First-principles data

W$_2$Se$_3$Te (Pmm2) was studied in PBE+D3(BJ), where its D$_{calc}$ equals 9.638 g/cc, its mean NN distance equals 2.567 angstrom, its a-axis lattice constant equals 3.335 angstrom, its lattice constant b equals 13.12 angstrom and its cell length c equals 5.768 angstrom. MgHf$_2$O$_5$ (Cmcm) was studied in DFT-PBE, where its D$_{calc}$ equals 7.126 g/cc, its mean NN distance equals 2.023 angstrom, its a-axis lattice constant equals 3.970 angstrom, its lattice constant b equals 10.35 angstrom, its cell length c equals 10.47 angstrom and its mean Hf-site bond distance (CN = 6) equals 2.098 angstrom. Within DFT-PBEsol, Pb2ZrTiO6 (P4/mmm) is found to have a D$_{calc}$ of 8.175 g/cc, a mean NN distance of 2.140 angstrom, an a-axis lattice constant of 4.055 angstrom, a cell length c of 8.024 angstrom and a mean Pb-site bond distance (CN = 12) of 2.858 angstrom. Within DFT (r2SCAN), La$_2$BiAlO$_6$ (P$\bar{6}$m2) is found to have a D$_{calc}$ of 6.418 g/cc, a mean NN distance of 2.146 angstrom, an a-axis lattice constant of 3.878 angstrom, a cell length c of 12.12 angstrom and a mean Bi-site bond distance (CN = 5) of 2.276 angstrom. InGaSe$_2$ (P4/mmm) was studied in DFT-PBE, where its D$_{calc}$ equals 5.976 g/cc, its mean NN distance equals 2.876 angstrom, its a-axis lattice constant equals 4.067 angstrom, its cell length c equals 5.755 angstrom and its mean Se-site bond distance (CN = 6) equals 2.876 angstrom. LuSbO$_3$ (R$\bar{3}$) was studied in DFT (r2SCAN), where its D$_{calc}$ equals 7.546 g/cc, its mean NN distance equals 2.056 angstrom, its a-axis lattice constant equals 5.974 angstrom, its cell length c equals 14.73 angstrom and its mean Lu-site bond distance (CN = 6) equals 2.256 angstrom. cubic perovskite AgMgF3 (Pm-3m) was studied in DFT-PBE, where its D$_{calc}$ equals 4.958 g/cc, its mean NN distance equals 2.158 angstrom, its a-axis lattice constant equals 3.986 angstrom and its mean Ag-site bond distance (CN = 12) equals 2.819 angstrom. In the lab, it shows a = 3.918 Å (powder). Within DFT-PBEsol, KScTi$_2$O$_6$ (Pmm2) is found to have a D$_{calc}$ of 3.726 g/cc, a mean NN distance of 1.947 angstrom, an a-axis lattice constant of 3.417 angstrom, a lattice constant b of 7.482 angstrom, a cell length c of 4.807 angstrom and a mean Sc-site bond distance (CN = 12) of 2.595 angstrom. Within DFT-PBE, TiSi$_3$O$_8$ (Immm) is found to have a D$_{calc}$ of 4.129 g/cc, a mean NN distance of 1.798 angstrom, an a-axis lattice constant of 5.552 angstrom, a lattice constant b of 6.081 angstrom, a cell length c of 6.196 angstrom and a mean Ti-site bond distance (CN = 6) of 1.931 angstrom. dicobalt phosphide (Fm$\bar{3}$m) (biaxially strained by +2.25% in the (001) plane) was studied in DFT-PBEsol, where its D$_{calc}$ equals 7.236 g/cc, its mean NN distance equals 2.231 angstrom, its shortest bond length from P to its first coordination sphere equals 2.231 angstrom, its maximum distance from P to its first-shell neighbors equals 2.231 angstrom and its ε$_{zz}$ (z normal to the (001) plane) equals -1.219 %. When unstrained Co2P (Pnma) is measured, the density is 7.546 g/cm³ (x-ray). Within DFT-PBEsol, As3Se2S (P-3m1) is found to have a D$_{calc}$ of 5.745 g/cc, a mean NN distance of 2.699 angstrom, an a-axis lattice constant of 3.888 angstrom, a cell length c of 9.156 angstrom and a mean As-site bond distance (CN = 6) of 2.715 angstrom. Within DFT-PBEsol, SnSi$_2$C$_3$ (P3m1) is found to have a D$_{calc}$ of 4.805 g/cc, a mean NN distance of 1.918 angstrom, an a-axis lattice constant of 3.244 angstrom, a cell length c of 7.997 angstrom and a mean Sn-site bond distance (CN = 4) of 2.100 angstrom. Sr$_2$ZrHfO$_6$ (I4/m) was studied in DFT-PBEsol, where its D$_{calc}$ equals 6.603 g/cc, its mean NN distance equals 2.176 angstrom, its a-axis lattice constant equals 5.726 angstrom, its cell length c equals 8.298 angstrom and its mean Hf-site bond distance (CN = 6) equals 2.072 angstrom. cubic perovskite lead titanate was studied in DFT-PBE, where its D$_{calc}$ equals 8.051 g/cc, its mean NN distance equals 2.149 angstrom, its a-axis lattice constant equals 3.969 angstrom and its mean Ti-site bond distance (CN = 6) equals 1.984 angstrom. As measured, PbTiO3 (Pm-3m) has a = 3.97 Å (cubic). As measured, PbTiO3 (tetragonal, P4mm) has a density of 7.94 g/cm³ (calculated from crystal structure). Within DFT-PBEsol, TaPO (C2/m) is found to have a D$_{calc}$ of 6.637 g/cc, a mean NN distance of 2.071 angstrom, an a-axis lattice constant of 17.35 angstrom, a lattice constant b of 3.829 angstrom, a cell length c of 7.410 angstrom and a ∠(a, c) of the conventional cell of 112.1 deg. BP (P63/mmc) was studied in PBE+D3(BJ), where its D$_{calc}$ equals 2.262 g/cc, its mean NN distance equals 1.846 angstrom, its a-axis lattice constant equals 3.197 angstrom, its cell length c equals 6.931 angstrom and its d$_{min}$(B–any atom) equals 1.846 angstrom. When BP (sphalerite, F-43m) is measured, the density is 2.97 g/cm³ (theoretical (X-ray) density).